DFT results

ordered Al0.5In1.5O3 (R3, no. 146), (10-10) biaxial strain, ε = -3% by PBE+D3(BJ) => calculated Eg (direct) 1.808 eV
hexagonal ZnS by GW (G0W0@PBE) => calculated Eg (direct) 3.170 eV; vs measured: band gap 3.91 eV (2H, 2 K, gap at Gamma)
Zn4S2SeTe (P3m1), +1.5% uniaxial strain along [0001] by DFT-PBEsol => calculated Eg (direct) 0.228 eV
LiSbTe2 (R-3m, no. 166) by DFT-PBE => calculated Eg (direct) 0.762 eV
SiGe5 (I-4m2, no. 119), external pressure of 3 GPa by DFT-PBEsol => calculated Eg (direct) 0.406 eV
ordered Sn0.25Si0.75O2 (P2/m, no. 10), (001) biaxial strain, ε = +0.8% by DFT-PBEsol => calculated Eg (direct) 2.905 eV
ordered WSe0.5Te1.5 (P3m1, no. 156) by HSE06@PBE => calculated Eg (direct) 1.398 eV
ordered Hg0.5Zn0.5S (P3m1, no. 156), (11-20) biaxial strain, ε = +2% by HSE06@PBE => calculated Eg (direct) 1.262 eV
Sc2Se2Te, isolated sheet by DFT-r2SCAN => calculated Eg (direct) 1.430 eV
K2PtSeS (Pmmm, no. 47) by RPBE => calculated Eg (direct) 1.776 eV
HfZrC2O8 (I-4m2, no. 119), external pressure of 1.5 GPa by PBE0@PBE => calculated Eg (direct) 7.718 eV
CdBeSSe (P3m1, no. 156) by GW (G0W0@PBE) => calculated Eg (direct) 1.950 eV
cesium iodide CsI (Pm-3m, no. 221), cell parameters taken from CsBr by GW (G0W0@PBE) => calculated Eg (direct) 5.737 eV; vs measured: unstrained CsI (Pm-3m): band gap 6.2 eV
Ag2TaSbO6 (R-3, no. 148), +5.4% [1-100]/[0001] shear strain by DFT-PBEsol => calculated Eg (direct) 1.473 eV
Au2BiAsO8 (C2), on the lattice of Au2SbAsO8 by HSEsol => calculated Eg (direct) 2.627 eV
Mg3PH3 (Pm-3m, no. 221) by GW (G0W0@PBE) => calculated Eg (direct) 3.778 eV